Calculated properties

When Fe6Si (R-3m) (at 5 GPa) is calculated with OFR2, the computed electronic band gap is 0.00 eV.
We ran PBEsol+DMFT on lanthanum titanium trioxide (LaTiO3) (Imma) and found that its largest long-lived d-shell local moment in the paramagnetic state is 0.365 Bohr magnetons, its largest instantaneous d-shell magnetic moment is 1.347 Bohr magnetons and its quasiparticle mass renormalization is 1.651.
When FeNiPt2 (P-1) is calculated with EAM (force field), the V/N is 12.7 Å³ per atom.
We ran PBEsol+D3(BJ) on AsSeO (I4/mmm) and found that its enthalpy of formation is -0.46 eV/atom.
When SnSi5N8 (F-43m) is calculated with HSEsol, the computed electronic band gap is 4.60 eV.
We ran GGA-PBEsol on PbCu2O3 (Cmmm) and found that its V/N is 13.5 Å³ per atom.
When Nb2Na3S11 (C2/c) is calculated with HSE (remark: doubtful: it includes the strain energy of another functional's geometry), the enthalpy of formation is -0.83 eV/atom.
When Ba6MgCu (I4/mmm) is calculated with r²SCAN, the enthalpy of formation is 0.05 eV/atom.
We ran Stillinger-Weber (force field) on ZnCd2S2Te (P3m1) and found that its G_VRH is 32.74 GPa, its Hill Young's modulus EH is 84.67 GPa, its stiffness matrix element C11 is 120.7 GPa, its stiffness matrix element C12 is 51.05 GPa, its stiffness matrix element C13 is 40.28 GPa and its stiffness matrix element C33 is 110.5 GPa.
We ran PET-OMat-S (machine-learned potential) on MoVTi2C4 (C2/m) and found that its incompressibility is 278 GPa.
When Ni2RuMgC (P4/mmm) is calculated with GGA-PBEsol, the stiffness matrix element C33 is 515.3 GPa, the stiffness matrix element C44 is 95.45 GPa, the ν_VRH is 0.283, the longitudinal wave velocity of the polycrystalline aggregate is 6.911 km/s, the polycrystalline shear wave velocity is 3.804 km/s and the ΘD (elastic) is 560.7 K.
We ran HSE on W5Se8Te2 (P3m1) and found that its computed electronic band gap is 0.00 eV.
When paramontroseite vanadium dioxide (Pnma) (+2% uniaxial strain along [001], other dimensions held) is calculated with r²SCAN, the nearest-neighbor distance averaged over all atoms is 1.851 Å, the minimum first-shell distance around O is 1.844 Å and the maximum distance from O to its first-shell neighbors is 2.090 Å.
We ran GGA-PBEsol on NaCuSe (Cmme) (+2% biaxial strain in the (001) plane) and found that its maximum distance from Cu to its first-shell neighbors is 2.254 Å and its relative change in the (001) interplanar spacing is -4.090 %.
In the lab, unstrained Fe (gamma, Fm-3m) shows a band gap of 0 eV (metallic, no gap). We ran LDA (VWN) on fcc iron (-1.5% uniaxial strain along [110], other dimensions held) and found that its computed electronic band gap is 0.00 eV.
We ran HSE06+D3 on C12H10Cl2HgN2O4 (P-1) (-1.5% biaxial strain in the (001) plane) and found that its computed Eg^dir is 3.710 eV.
When Au6PtCd (I4/mmm) is calculated with GGA-PBEsol, the incompressibility is 173 GPa.
We ran r²SCAN on Ru7Nb2 (C2/m) and found that its V/N is 14.9 Å³ per atom.
We ran GGA-PBEsol on Co2BO3F (R-3c) (remark: not the ground state) and found that its G_VRH is 12.58 GPa, its Hill Young's modulus EH is 35.92 GPa, its stiffness matrix element C11 is 171.8 GPa, its stiffness matrix element C12 is 115.6 GPa, its stiffness matrix element C13 is 65.23 GPa and its stiffness matrix element C33 is 66.16 GPa.
When C8H4N2Se2 (P21/c) (at 1.5 GPa) is calculated with MACE-MPA-0+D3(BJ) (machine-learned potential), the lowest zone-centre optic mode frequency (negative when imaginary) is 25.47 cm⁻¹.
When Pb2Mg (Pnma) is calculated with HISS, the near-Fermi-level density of states (DOS, window half-width ≈ 0.4 eV) is 0.411 states/eV per atom.
We ran HSE06+D3 on CS2 (P42/mnm) (at 4 GPa) and found that its relative volume change is -32.69 %.
When Ga2Rh4CrMg (P4/mmm) is calculated with r²SCAN+rVV10, the near-Fermi-level density of states (DOS, window half-width ≈ 0.4 eV) is 0.381 states/eV per atom and the largest local spin magnetic moment μ_spin is 2.760 Bohr magnetons.
We ran HSE on Cd3Hg2Se4Te (R3m) and found that its computed Eg^dir is 0.290 eV.
When PdUSb2 (P4/nmm) is calculated with r²SCAN, the enthalpy of formation is -0.59 eV/atom.
When SiSSe (P21/c) (+2% uniaxial strain along [001], other dimensions held) is calculated with GLLB-SC (remark: doubtful), the hole conductivity effective mass (directional harmonic mean) is 2.238 m_0.
When Co2PtSc (P4/mmm) is calculated with SevenNet-0 (machine-learned potential) (remark: doubtful: it relaxed to a cell whose proportions differ from the given one's by over 8%), the G_VRH is 31.58 GPa, the Hill Young's modulus EH is 88.35 GPa, the stiffness matrix element C11 is 176.4 GPa, the stiffness matrix element C12 is 160.5 GPa, the stiffness matrix element C13 is 113.6 GPa and the stiffness matrix element C33 is 187.2 GPa.
We ran PET-OMat-S (machine-learned potential) on Cs3NbSe2Te2 (Fmm2) (remark: without LO-TO splitting) and found that its highest phonon wavenumber at q = 0 (without LO–TO splitting) is 313 cm⁻¹.
When Pd8Te (I4/mmm) (+2.25% uniaxial strain along [110], other dimensions held) is calculated with r²SCAN, the nearest-neighbor distance averaged over all atoms is 2.792 Å, the minimum first-shell distance around Pd is 2.785 Å and the maximum distance from Pd to its first-shell neighbors is 2.877 Å.
In experiments on Co4N (Pm-3m), the ordered moment is 1.48 μB (film, for Co, 300 K, XMCD). When tetracobalt nitride (Co4N) (Pm-3m) (-2% uniaxial strain along [001]) is calculated with MS-PBEl, the near-Fermi-level density of states (DOS, window half-width ≈ 0.2 eV) is 0.758 states/eV per atom, the spin polarization P close to the Fermi level is -69.05 % and the largest local spin magnetic moment μ_spin is 2.041 Bohr magnetons.
When PbHgF6 (R-3) is calculated with GGA-PBEsol, the enthalpy of formation is -1.72 eV/atom.
We ran HSE06+D3(BJ) on ZrTaSTe3 (P3m1) (+1.5% biaxial strain in the (0001) plane) and found that its V/N is 24.6 Å³ per atom.